First-principles data

GdHI (P-6m2)
functional: r2SCAN
density: 7.13 g/cm3
signed distance to the hull of all other phases (positive above): 257 meV per atom
cohesive energy: 3.43 eV atom⁻¹
N(EF): 0.57 per eV per atom

RbSb(BO3)2 (R-3)
functional: r2SCAN
average volume per atom: 13.4 A^3/atom
lab value: RbSb(BO3)2 (Cc): volume = 12.67 Å³/atom (293 K, diffraction)

LuPt (Cmcm), (010) slab
functional: r2SCAN
r2SCAN molecular adsorption energy of CH4: -0.13 eV

NaBiMoO6 (R3)
functional: r²SCAN+U
density: 5.99 g/cm3
signed distance to the hull of all other phases (positive above): 204 meV per atom

alpha-GeTe (R3m)
functional: vdW-DF3-opt2
formation energy per atom: -0.11 eV atom⁻¹
lab value: formation enthalpy = -33.5 kJ/mol

Ir6Sn5B2 (P-62m)
functional: LDA
magnetization M: 0.00 μB/atom

wurtz-stannite Ag2CdGeS4
functional: r2SCAN
minimum site-exchange energy of two unlike atoms: 0.20 eV

In(SeO4)(OH) (Cc)
functional: r2SCAN
formation energy per atom: -1.14 eV atom⁻¹

hexagonal close-packed Re, (11-20) slab
functional: PBE
WF: 4.49 eV
lab value: work function = 5.08 eV (single crystal, (11-20) face, clean surface, field emission)

Zn2GeS4 (I-4), (112) surface
functional: HSE06, with the vacuum from r²SCAN+rVV10
ionization energy (HSE06): 7.49 eV
electron affinity χ of the lowest-energy surface calculated with HSE06: 4.35 eV

fcc Al
functional: PBE
average volume per atom: 16.5 A^3/atom
lab value: volume = 16.60 Å³/atom (diffraction)

HoPdCu4 (F-43m)
functional: r2SCAN
density: 10.27 g/cm3
signed distance to the hull of all other phases (positive above): -24 meV per atom
N(EF): 0.62 per eV per atom